Sm3PbC [Pm-3m] by the Hubbard-I limit (on PBEsol, with multiplets scaled to measurement) => 4f electron-addition energy relative to the Fermi level 1.42 eV, Hubbard-I lanthanide valency 3
SmGa2Al2 [I4/mmm] by the Hubbard-I limit (on PBEsol, with multiplets scaled to measurement) => 4f electron-addition energy relative to the Fermi level 0.64 eV, Hubbard-I lanthanide valency 3
SmMgZn2 [Fm-3m] by the Hubbard-I limit (on PBEsol, with multiplets scaled to measurement) => 4f electron-addition energy relative to the Fermi level 1.16 eV, Hubbard-I lanthanide valency 3
SmTlPb2 [P4/mmm] by the Hubbard-I limit (on PBEsol, with multiplets scaled to measurement) => 4f electron-addition energy relative to the Fermi level 0.40 eV, Hubbard-I lanthanide valency 3
SmBiPo [P4/nmm] by the Hubbard-I limit (on PBEsol, with multiplets scaled to measurement) => 4f electron-addition energy relative to the Fermi level 0.82 eV, Hubbard-I lanthanide valency 3
ordered SmMg1.5Cd0.5 [P-3m1] by the Hubbard-I limit (on PBEsol, with multiplets scaled to measurement) => 4f electron-addition energy relative to the Fermi level 0.65 eV, Hubbard-I lanthanide valency 3
Sm5Bi3 [P63/mcm] by the Hubbard-I limit (on PBEsol, with multiplets scaled to measurement) => 4f electron-addition energy relative to the Fermi level 0.40 eV, Hubbard-I lanthanide valency 3
Sm5MgBi3 [P6_3/mcm] by the Hubbard-I limit (on PBEsol, with multiplets scaled to measurement) => 4f electron-addition energy relative to the Fermi level 0.42 eV, Hubbard-I lanthanide valency 3
SmGa2 [P6/mmm] by the Hubbard-I limit (on PBEsol, with multiplets scaled to measurement) => 4f electron-addition energy relative to the Fermi level 1.22 eV, Hubbard-I lanthanide valency 3
LiSmSn2 [Cmcm] by the Hubbard-I limit (on PBEsol, with multiplets scaled to measurement) => 4f electron-addition energy relative to the Fermi level 0.49 eV, Hubbard-I lanthanide valency 3
La13Sm3Mg4Cu4 [R3m] by the Hubbard-I limit (on PBEsol, with multiplets scaled to measurement) => 4f electron-addition energy relative to the Fermi level 0.41 eV, Hubbard-I lanthanide valency 3
Sm4Bi3 [I-43d] by the Hubbard-I limit (on PBEsol, with multiplets scaled to measurement) => 4f electron-addition energy relative to the Fermi level 0.10 eV, Hubbard-I lanthanide valency 3
L21 SmAu2In by the Hubbard-I limit (on PBEsol, with multiplets scaled to measurement) => 4f electron-addition energy relative to the Fermi level 1.08 eV, Hubbard-I lanthanide valency 3
Sm3CBi [Pm-3m] by the Hubbard-I limit (on PBEsol, with multiplets scaled to measurement) => 4f electron-addition energy relative to the Fermi level 0.89 eV, Hubbard-I lanthanide valency 3
Sm2Mg3Hg [R-3m] by the Hubbard-I limit (on PBEsol, with multiplets scaled to measurement) => 4f electron-addition energy relative to the Fermi level 0.43 eV, Hubbard-I lanthanide valency 3
SmGa4 [I4/mmm] by the Hubbard-I limit (on PBEsol, with multiplets scaled to measurement) => 4f electron-addition energy relative to the Fermi level 0.05 eV, Hubbard-I lanthanide valency 3